First-principles data

| Compound | Symmetry | Case | experimental value | Theory | Remark | Result |
|---|---|---|---|---|---|---|
| InGaBSb3 | Cm | +1% uniaxial strain along [010] | - | DFT (PBE) | - | maximum first-shell In–neighbour separation r_max 2.864 Å; average lateral strain -0.197 % |
| orthorhombic YSc₂Ga₂N₅ | Immm, orthorhombic | keeping the YSc₂Al₂N₅ lattice | - | rev-vdW-DF2 | - | calculated minimum direct energy gap 0.999 eV |
| orthorhombic In₂B₂P₃As | Pmm2, orthorhombic | - | - | DFT (PBEsol) | - | average volume per atom 18.1 Å^3/atom |
| monoclinic ZrPtSe₄ | C2/m, monoclinic | - | - | DFT-LDA | - | formation enthalpy -0.78 eV atom⁻¹ |
| Zn7S5Se2 | I-4m2 | +3.38% shear strain between [001] and [100] | - | PBEsol+D3 | - | calculated E_gap 1.93 eV |
| TaN | P63mc | at 8 GPa | - | DFT (PBE) | doubtful | average Fermi velocity 2.908 10⁵ m/s |
| tetragonal Ba₂SrTi₃O₉ | P4/mmm, tetragonal | uniaxial [001] strain of +1%, laterally clamped | - | r2SCAN meta-GGA | - | energy difference ΔE with respect to the unstrained lattice 1.230 meV/atom; uniaxial stress (+ tensile, − compressive) 3.091 GPa |
| tetragonal Ti₂Fe₂Pb | P4/mbm, tetragonal | - | - | DFT (PBE) | - | a 7.085 Å; unit-cell parameter c 3.183 Å |
| Ta2ReMoSe8 | P3m1 | - | - | PBE+D3(BJ) | - | density 8.640 g/cm³; nearest-neighbor distance averaged over all atoms 2.556 Å; a 3.369 Å; unit-cell parameter c 24.95 Å; ⟨d⟩ from the Re site to its 6 NNs 2.517 Å |
| h-BN | - | at p = 1.5 GPa | - | WC | doubtful | m_h* (harmonic average over directions) 0.902 m_0 |
| 2H-InAs | - | (0001) biaxial strain, ε = -4.5% | InAs (wurtzite, P63mc): band gap 0.44 eV (nanostructure, 300 K, polarized photocurrent spectroscopy) | HSE06 hybrid DFT | - | calculated E_gap 0.00 eV |
| cubic CuIn | Pm-3m, cubic | - | - | optB88-vdW | - | DOS near E_F (about ±0.2 eV) 0.393 states/eV per atom; average Fermi velocity 11.18 10⁵ m/s |
| orthorhombic ordered Hf₀.₅Zr₀.₅O₂ | Cmmm, orthorhombic | - | - | DFT (PBEsol) | - | calculated E_gap 3.61 eV |
| hexagonal BiAs | P6₃mc, hexagonal | - | - | DFT (PBE) | - | average volume per atom 35.6 Å^3/atom |
| orthorhombic MnFePtPd₅ | Pmmm, orthorhombic | - | - | DFT (PBE) | - | magnetization M 1.08 μB per atom |
| B11 ZrAg | P4/nmm | - | - | MEAM (force field) | - | bulk modulus B 103 GPa |
| Cd3SeTe2 | Imm2 | -1.5% biaxial strain in the (010) plane | - | bond-order (force field) | - | energy difference ΔE with respect to the unstrained lattice 3.306 meV/atom; avg. in-plane stress (+ = tension) -1.132 GPa |
| orthorhombic CoAuSn₈ | C222, orthorhombic | ε_[100] = -3%, uniaxial | - | LDA (VWN) | - | DOS near E_F (about ±0.2 eV) 0.407 states/eV per atom |
| MnTa2NbO8 | Imm2 | - | - | DFT (PBEsol) | not the ground state | DOS near E_F (about ±0.4 eV) 0.262 states/eV per atom; spin polarization near the Fermi level -42.19 %; maximum atom-resolved spin moment 3.714 μ_B |
| Sc2Ru3Ni3C2 | P-4m2 | +2% biaxial strain in the (001) plane | - | MACE-MPA-0 (machine-learned potential) | - | average volume per atom 12.9 Å^3/atom |
| KLiTa2O6 | C2 | +2% biaxial strain in the (010) plane | - | DFT (PBEsol) | doubtful | m_h* (harmonic average over directions) 1.624 m_0 |
| trigonal AuCuSnBi | P3m1, trigonal | - | - | rev-vdW-DF2 | - | average volume per atom 23.2 Å^3/atom |
| cubic SrZrO₃ | Pm-3m, cubic | keeping the SrTiO₃ lattice | - | DFT (PBEsol) | doubtful | m_h* (harmonic average over directions) 0.558 m_0 |
| WPI | - | nanosheet, in-plane ε_xx = ε_yy = +1.5% | - | DFT-LDA | - | energy difference ΔE with respect to the unstrained lattice 5.191 meV/atom; average in-plane stress σ_2D (+ tensile, − compressive) 1.637 N/m |
| monoclinic AgCrO₂ | C2/m, monoclinic | (100) biaxial strain, ε = -2% | - | optB88-vdW | - | maximum atom-resolved spin moment 2.554 μ_B |
| orthorhombic PbMn₂SeTe₂ | Imm2, orthorhombic | - | - | r2SCAN meta-GGA | - | density 5.262 g/cm³; nearest-neighbor distance averaged over all atoms 2.727 Å; a 4.452 Å; cell length b 4.654 Å; unit-cell parameter c 19.84 Å; ⟨d⟩ from the Mn site to its 4 NNs 2.714 Å |
| tetragonal SnSe | P4/nmm, tetragonal | - | SnSe (Fm-3m): volume 27.27 Å³/atom (diffraction) | DFT-LDA | - | average volume per atom 25.4 Å^3/atom |
| rhombohedral KMn₁₁O₁₇ | R3m, rhombohedral | - | - | PBE+U | - | magnetization M 1.52 μB per atom |
| monoclinic CuCo₂InO₄ | C2/m, monoclinic | (001) biaxial strain, ε = +1% | - | DFT (PBE) | - | average volume per atom 11.4 Å^3/atom |
| trigonal HfZr₂CN₂ | P3m1, trigonal | at p = 2 GPa | - | DFT (PBE) | - | a 3.258 Å; unit-cell parameter c 7.962 Å; density 9.094 g/cm³; nearest-neighbor distance averaged over all atoms 2.287 Å; shortest bond length from N to its first coordination sphere 2.277 Å; maximum first-shell N–neighbour separation r_max 2.332 Å |
| trigonal Hf₂TaC₃ | P-3m1, trigonal | - | - | WC | - | DOS near E_F (about ±0.2 eV) 0.234 states/eV per atom |
| trigonal PbMgSeTe | P3m1, trigonal | at p = 1.5 GPa | - | DFT (PBEsol) | - | m_h* (harmonic average over directions) 0.425 m_0 |